With r²SCAN, we obtain for Na2SrMg(PO4)2 (space group C2/c) a volume of 11.6 Å³/atom. As measured, Na2SrMg(PO4)2 (P21/c) has a volume of 11.61 Å³/atom (diffraction).
With r²SCAN+rVV10, we obtain for CaY2Se4 (space group I-42d) a volume of 23.7 Å³/atom.
Calculations on Cs2Ni33Ge15 (space group P-3m1) with r²SCAN+rVV10 yield a volume of 13.3 Å³/atom.
Calculations on La2Ir (space group R-3m) with revTPSS yield a volume of 30.6 Å³/atom.
With r²SCAN, we obtain for Nb4Co4GaGe3 (space group P-43m) a volume of 15.3 Å³/atom.
Calculations on Ta4Co8Ga3Al (space group P4/mmm) with r²SCAN yield a volume of 12.9 Å³/atom.
Calculations on AlSbSe4 (space group I222) with r²SCAN+rVV10 yield a volume of 31.0 Å³/atom.
With r²SCAN+rVV10, we obtain for RbTa7Mo2N10 (space group P63/mmc) a volume of 11.1 Å³/atom.
Calculations on Ra7Ba25O32 (space group R-3m) with r²SCAN yield a volume of 21.8 Å³/atom.
Calculations on TaNb8C3P5SBr (space group R3m) with r²SCAN+D4 yield a volume of 15.2 Å³/atom.
Calculations on IrSn2Te (space group P-3m1) with r²SCAN+rVV10 yield a volume of 24.9 Å³/atom.
Calculations on AcTeBr (space group Pnma) with r²SCAN yield a volume of 40.5 Å³/atom.
Calculations on HfPd2Pt6 (space group P63/mcm) with r²SCAN yield a volume of 15.6 Å³/atom.
With r²SCAN, we obtain for Pd16Se3 (space group C222) a volume of 17.0 Å³/atom.
Calculations on Ca4Ga2PaTaO12 (space group P-1) with r²SCAN yield a volume of 12.2 Å³/atom.
With r²SCAN, we obtain for Ra6Pt2Se (space group C2/m) a volume of 51.7 Å³/atom.
Calculations on BiCu3Al4O12 (space group Im-3) with r²SCAN yield a volume of 9.2 Å³/atom.
Calculations on Li2GaAlTe2Se2 (space group Pc) with HSE06+D3 yield a volume of 24.8 Å³/atom.
With r²SCAN, we obtain for CaNi7Pt56 (space group Fm-3m) a volume of 15.0 Å³/atom.
With r²SCAN+rVV10, we obtain for HgBe2Te3 (space group Cc) a volume of 25.9 Å³/atom.
Calculations on ZnMnTe2 (space group R3m) with HSE06+D3 yield a volume of 29.0 Å³/atom.
With r²SCAN+rVV10, we obtain for BaCO3 (barium carbonate) (space group R3m) a volume of 14.4 Å³/atom. As measured, BaCO3 (Pnma) has a volume of 15.22 Å³/atom (diffraction).
With r²SCAN+rVV10, we obtain for La3ZnAlSeS6 (space group P63) a volume of 23.4 Å³/atom.
With r²SCAN, we obtain for LaCu4Al (space group Cmmm) a volume of 16.2 Å³/atom.
With HSE, we obtain for MgZnTeSe (space group R3m) a volume of 27.8 Å³/atom.
Calculations on Ta3C2As2 (space group P-3m1) with r²SCAN yield a volume of 14.5 Å³/atom.
Calculations on NiRuP (space group F-43m) with r²SCAN yield a volume of 12.7 Å³/atom.
With r²SCAN, we obtain for MgSc4N3F (space group P3m1) a volume of 13.7 Å³/atom.
Calculations on YAg3Te3 (space group R-3) with r²SCAN+rVV10 yield a volume of 27.2 Å³/atom.
With r²SCAN+rVV10, we obtain for Y2Mn3Te3O18 (space group R-3c) a volume of 12.3 Å³/atom.
With r²SCAN, we obtain for Ba2WO2N2 (space group P21/c) a volume of 19.0 Å³/atom.
With r²SCAN, we obtain for In17PaMo2TcO36 (space group P1) a volume of 12.4 Å³/atom.